Formula & Space group & System & Method & Remark & top zone-centre optical mode [cm-1] & experiment \\
\hline
GeSiO$_4$ & #65 & ε$_{biax}$ = +1% in the (001) plane & rigid-ion Morse (force field) & without LO-TO splitting & 987 & - \\
cubic perovskite KMgF3 & Pm-3m & -0.5% biaxial strain in the (110) plane & PBE & without LO-TO splitting & 445 & unstrained KMgF3 (Pm-3m): highest zone-centre phonon = 456.7 cm⁻¹ (single crystal, infrared reflectivity at room temperature) \\
Mg$_3$ZnSe$_4$ & #8 & - & SevenNet-l3i5 (machine-learned potential) & without LO-TO splitting & 299 & - \\
rock-salt InN & #225 & - & PBE & without LO-TO splitting & 251 & InN (F-43m): highest zone-centre phonon = 457 cm⁻¹ (film, Raman scattering) \\